Calculations on Sc3RhPt3 (R-3) with HSE12s yield a density of electronic states g(E) within roughly 0.4 eV on either side of the Fermi level of 0.380 states/eV per atom.
Calculations on trigonal IrCoCu2Al6 intermetallic (P3m1, trigonal) with DFT-LDA yield a density of electronic states g(E) within roughly 0.4 eV on either side of the Fermi level of 0.291 states/eV per atom.
With HSE12s, we obtain for AuPb3 (I-42m) a density of electronic states g(E) within roughly 0.4 eV on either side of the Fermi level of 0.420 states/eV per atom.
With HISS, we obtain for D03 GaFe3 a density of electronic states g(E) within roughly 0.4 eV on either side of the Fermi level of 0.351 states/eV per atom, a spin polarization around the Fermi energy of -42.37 % and a largest atomic spin magnetic moment of 3.279 μ_B. Measurements on GaFe3 (Fm-3m) find an ordered moment of 1.7 μB (for Fe).
Calculations on the neutral Sn self-interstitial (Sn_i) in tetragonal silver copper tin sulfide (Ag2CuSnS4) (I-4, tetragonal) (32-atom supercell) with HSE yield a density of electronic states g(E) within roughly 0.4 eV on either side of the Fermi level of 0.225 states/eV per atom.
Calculations on a neutral Zn vacancy (site 1 of 2) in BaSr3Zn2 (C2/m) (36-atom cell) with HSE12s yield a density of electronic states g(E) within roughly 0.4 eV on either side of the Fermi level of 1.042 states/eV per atom.
With GGA-PBEsol, we obtain for tetragonal gadolinium chromium oxide (GdCrO4) (I4_1/amd, tetragonal) a density of electronic states g(E) within roughly 0.4 eV on either side of the Fermi level of 0.432 states/eV per atom, a spin polarization around the Fermi energy of 87.71 % and a largest atomic spin magnetic moment of 6.891 μ_B. Measurements on it find an ordered moment of 6.8 μB (for Gd, 2 K, neutron powder diffraction).
Calculations on a neutral Al vacancy in AuAl (P4/nmm) (32-atom cell) with r²SCAN yield a density of electronic states g(E) within roughly 0.4 eV on either side of the Fermi level of 0.211 states/eV per atom.
Calculations on rhombohedral Sc4AgCu2Zn intermetallic (R-3m, rhombohedral) with GGA-PBEsol yield a density of electronic states g(E) within roughly 0.4 eV on either side of the Fermi level of 0.901 states/eV per atom.
With r2SCAN+D3(BJ), we obtain for tetragonal Ag23AuSn8 intermetallic (P4/mmm, tetragonal) (remark: doubtful) a density of electronic states g(E) within roughly 0.4 eV on either side of the Fermi level of 0.275 states/eV per atom.
With HSE, we obtain for hexagonal PtCu3 intermetallic (P6_3/mmc, hexagonal) a density of electronic states g(E) within roughly 0.4 eV on either side of the Fermi level of 0.245 states/eV per atom.
With r2SCAN+SOC, we obtain for a Pd-on-Al substitution (Pd_Al) (site 1 of 2) in D022 Al3Nb (1-in-27 replacement) a density of electronic states g(E) within roughly 0.4 eV on either side of the Fermi level of 0.316 states/eV per atom.
With r²SCAN, we obtain for Ba2SrZn (P4/mmm) a density of electronic states g(E) within roughly 0.4 eV on either side of the Fermi level of 1.042 states/eV per atom.
Calculations on Zr2Ti3Ge4 (P21/c) with GGA-PBEsol yield a density of electronic states g(E) within roughly 0.4 eV on either side of the Fermi level of 0.613 states/eV per atom.
With r²SCAN, we obtain for a neutral Si vacancy (site 6 of 6) in SnSi3C (R3m) (40-atom cell) a density of electronic states g(E) within roughly 0.4 eV on either side of the Fermi level of 0.135 states/eV per atom.
Calculations on a Sn-on-Ni substitution (Sn_Ni) in hexagonal tantalum nickel sulfide (Ta3NiS6) (P6_322, hexagonal) (1-in-4 replacement) with HSE yield a density of electronic states g(E) within roughly 0.4 eV on either side of the Fermi level of 0.241 states/eV per atom, a spin polarization around the Fermi energy of 18.96 %, a net spin magnetisation per cell of 4.283 μ_B and a largest atomic spin magnetic moment of 1.474 μ_B.
Calculations on a neutral vacancy on the In sublattice (V_In) (site 2 of 3) in monoclinic In5Sn2Bi4 intermetallic (P2/m, monoclinic) (33-atom supercell) with GGA-PBEsol (remark: doubtful) yield a density of electronic states g(E) within roughly 0.4 eV on either side of the Fermi level of 0.490 states/eV per atom.
Calculations on Cd substituting for In (site 2 of 4) in AuInSn (Cm) (1 in 12) with r²SCAN yield a density of electronic states g(E) within roughly 0.4 eV on either side of the Fermi level of 0.352 states/eV per atom.
Calculations on a neutral vacancy on the Si sublattice (V_Si) (next to 6 Hf and 3 Ti) in trigonal hafnium titanium silicide (HfTiSi) (P31m, trigonal) (27-atom supercell) with SCAN+rVV10 yield a density of electronic states g(E) within roughly 0.4 eV on either side of the Fermi level of 0.675 states/eV per atom.
Calculations on a neutral Bi-on-Pt antisite (site 4 of 4) in Pt9Sn2Bi (P4/mmm) (24-atom cell) with GGA-PBEsol yield a density of electronic states g(E) within roughly 0.4 eV on either side of the Fermi level of 0.542 states/eV per atom.
Calculations on a Fe-on-Co substitution (Fe_Co) (site 4 of 8) in trigonal Rh5Co8Ni3 intermetallic (P3m1, trigonal) (Fe doping level: 4.17%) with r²SCAN yield a density of electronic states g(E) within roughly 0.4 eV on either side of the Fermi level of 0.933 states/eV per atom, a spin polarization around the Fermi energy of -42.56 %, a net spin magnetisation per cell of 58.73 μ_B and a largest atomic spin magnetic moment of 3.121 μ_B.
Calculations on a Zr-on-Hf substitution (Zr_Hf) in tetragonal Hf2NbPd9 intermetallic (P4/mmm, tetragonal) (1-in-4 replacement) with GGA-PBEsol yield a density of electronic states g(E) within roughly 0.4 eV on either side of the Fermi level of 0.776 states/eV per atom.
With HSE, we obtain for a neutral vacancy on the Nb sublattice (V_Nb) (site 2 of 2) in orthorhombic TiNb2WAl12 intermetallic (Cmm2, orthorhombic) (48-atom supercell) a density of electronic states g(E) within roughly 0.4 eV on either side of the Fermi level of 0.170 states/eV per atom.
Calculations on Cd substituting for In (site 1 of 2) in Ag2In (P-62m) (16.7% Cd) with SCAN (remark: doubtful: the k-mesh, or the interpolation on it, may be too coarse) yield a density of electronic states g(E) within roughly 0.4 eV on either side of the Fermi level of 0.223 states/eV per atom.
Calculations on hexagonal Mn3Al10 intermetallic (P6_3/mmc, hexagonal) with GGA-PBEsol yield a density of electronic states g(E) within roughly 0.4 eV on either side of the Fermi level of 0.520 states/eV per atom, a spin polarization around the Fermi energy of 8.33 % and a largest atomic spin magnetic moment of 0.751 μ_B.
Calculations on a Se-on-C substitution (Se_C) in rock-salt NbC (1-in-16 replacement) with r²SCAN yield a density of electronic states g(E) within roughly 0.4 eV on either side of the Fermi level of 0.319 states/eV per atom.
Calculations on a neutral Se-on-S antisite defect (Se_S) (next to 2 Mo and 1 Nb) in triclinic MoNbS2Se2 (P-1, triclinic) (24-atom supercell) with r²SCAN yield a density of electronic states g(E) within roughly 0.4 eV on either side of the Fermi level of 0.500 states/eV per atom.
Calculations on a neutral Ta-on-Nb antisite (site 1 of 2) in TaNb4C5 (R-3m) (40-atom cell) with r²SCAN yield a density of electronic states g(E) within roughly 0.4 eV on either side of the Fermi level of 0.342 states/eV per atom.
With LDA (VWN), we obtain for Sc6AlGaO2 (Fmmm) a density of electronic states g(E) within roughly 0.4 eV on either side of the Fermi level of 0.609 states/eV per atom.
With r2SCAN+rVV10, we obtain for a neutral Pt-on-Nb antisite defect (Pt_Nb) in tetragonal Nb2PtNi intermetallic (P4/mmm, tetragonal) (32-atom supercell) a density of electronic states g(E) within roughly 0.4 eV on either side of the Fermi level of 0.701 states/eV per atom.
With HSE, we obtain for SrCaCuGe2Si (Fmmm) a density of electronic states g(E) within roughly 0.4 eV on either side of the Fermi level of 0.155 states/eV per atom.
Calculations on a Cd-on-In substitution (Cd_In) (site 1 of 3) in cubic Au4In7Bi intermetallic (P-43m, cubic) (1-in-14 replacement) with r2SCAN+SOC yield a density of electronic states g(E) within roughly 0.4 eV on either side of the Fermi level of 0.330 states/eV per atom.